r²SCAN run on rhombohedral Hf3Ti2O10 in R-3m finished: lattice constant a = 3.515 angstrom, cell parameter along the c axis = 42.42 angstrom, crystal density = 8.684 g/cm3, mean nearest-neighbour distance = 2.105 angstrom
PET-OMat-S (machine-learned potential) run on cubic Ti4CuTe8 in F-43m finished: mean atomic volume = 27.0 Å³/atom
MACE-MPA-0 (machine-learned potential) run on W4C3 in R-3m finished: frequency of the lowest Γ-point optical mode (negative values denote imaginary frequencies) = 41.54 cm^-1
HSE06 run on Rh2O3(II)-type ferric oxide in Pbcn, (100) in-plane biaxial strain of -2.25% finished: net magnetization = 2.00 μB/atom; vs observed: unstrained Fe2O3 (γ, spinel, Fd-3m): saturation moment per atom 0.46 μB
r2SCAN+SOC run on tetragonal Fr2CuF5 in P4/mmm finished: largest single-site spin moment (m_max) = 1.072 μ_B, maximum absolute site-resolved orbital moment m_orb = 0.060 μ_B
PBEsol run on tetragonal AgCd2InSe4 in I-42m (remark: doubtful: the gap is so narrow that the bands may be crossed or inverted) finished: calculated band gap = 0.11 eV
PBEsol run on cubic Fe3Ge in Fm-3m finished: formation energy from the elements = -0.17 eV atom⁻¹
PET-OMAD-S (machine-learned potential) run on rhombohedral Hf5C3P2 in R-3m finished: formation energy from the elements = -1.19 eV atom⁻¹
r²SCAN run on 2H-indium arsenide, +2% [0001] uniaxial strain finished: mean atomic volume = 28.8 Å³/atom; vs observed: unstrained InAs (F-43m): volume 27.79 Å³/atom (diffraction)
r²SCAN run on orthorhombic Sr2LiAuIn4 in Amm2 finished: formation energy from the elements = -0.53 eV atom⁻¹
PET-OMAD-S (machine-learned potential) run on trigonal KNaZnCdBiSb in P3m1 finished: bulk modulus B_0 = 23 GPa
HSE06+D3(BJ) run on monoclinic C2N4O4S3 in C2/c finished: calculated band gap = 2.63 eV
PBEsol run on tetragonal NdIrInGa4 in P4/mmm finished: formation energy from the elements = -0.57 eV atom⁻¹
r²SCAN run on orthorhombic V3CAs in Cmcm finished: formation energy from the elements = -0.62 eV atom⁻¹
WC run on InSeCl in P3m1 finished: CBM effective mass = 0.23 m_e
r2SCAN+D3(BJ) run on HP1-silicon disulfide finished: mean atomic volume = 22.7 Å³/atom; vs observed: SiS2 (I-42d): volume 21.34 Å³/atom (diffraction)
PBEsol run on tetragonal Co4CuAl5 in P4/mmm finished: density of states within about 0.2 eV of the Fermi energy = 0.410 states/eV per atom, G_VRH = 109.5 GPa, Young's modulus E in the Hill approximation = 272.6 GPa, elastic stiffness coefficient c11 = 295.6 GPa, elastic stiffness coefficient c12 = 121.8 GPa, elastic stiffness coefficient c13 = 128.0 GPa
PBEsol run on CdHg3S3Te in R3m finished: mean atomic volume = 27.5 Å³/atom
PBEsol run on monoclinic Ba2PbO2S2 in P21/m finished: calculated band gap = 1.04 eV
PET-MAD-S 1.6 (machine-learned potential) run on trigonal Mg4Sn2S3Te3 in P3m1 finished: G_VRH = 30.10 GPa, Young's modulus E in the Hill approximation = 76.25 GPa, elastic stiffness coefficient c11 = 89.88 GPa, elastic stiffness coefficient c12 = 34.84 GPa, elastic stiffness coefficient c13 = 35.71 GPa, elastic stiffness coefficient c33 = 98.65 GPa
PBEsol run on monoclinic Cu2InAlO4 in P2/m, under an applied pressure of 4.5 GPa (remark: without LO-TO splitting) finished: highest-frequency Γ mode without LO–TO splitting = 726 cm^-1
PBEsol run on monoclinic silica in Cc, (001) in-plane biaxial strain of +0.75% finished: ΔE vs. the undeformed cell = 0.046 meV atom⁻¹, average of the two in-plane principal stresses (tension taken as positive) = 0.456 GPa
PBEsol run on trigonal Rh3Pt2Ni in P3m1 (remark: not the ground state) finished: mean atomic volume = 13.7 Å³/atom
MACE-MPA-0+D3(BJ) (machine-learned potential) run on monoclinic La4PdO7 in C2/m, -1.5% [100] uniaxial strain finished: ΔE vs. the undeformed cell = 1.575 meV atom⁻¹, uniaxial stress σ (positive in tension) = -2.172 GPa
PBEsol run on W4Mo3 in I4/mmm, -1% uniaxial strain along [110] finished: calculated band gap = 0.00 eV
LDA run on rhombohedral SrAlB2O6 in R-3, under an applied pressure of 8 GPa finished: density of states within about 0.2 eV of the Fermi energy = 0.768 states/eV per atom
HSE06 run on orthorhombic RuGa2 in Fddd finished: calculated direct gap E_g,dir = 1.530 eV
PBEsol run on LaZn4 in Cmcm finished: density of states within about 0.2 eV of the Fermi energy = 0.603 states/eV per atom
PBEsol run on orthorhombic OsNi4 in Immm finished: formation energy from the elements = 0.07 eV atom⁻¹
r²SCAN run on monoclinic SrCF in C2/m finished: mean atomic volume = 17.7 Å³/atom
PBEsol run on monoclinic Fe7Si2O12 in C2/c finished: mean atomic volume = 10.0 Å³/atom
r²SCAN run on orthorhombic V2W3O12 in Pbcn finished: crystal density = 4.939 g/cm3, mean nearest-neighbour distance = 1.796 angstrom, lattice constant a = 12.95 angstrom, cell length b = 9.329 angstrom, cell parameter along the c axis = 9.409 angstrom, mean distance d_avg of the 6 nearest atoms from the V site = 1.981 angstrom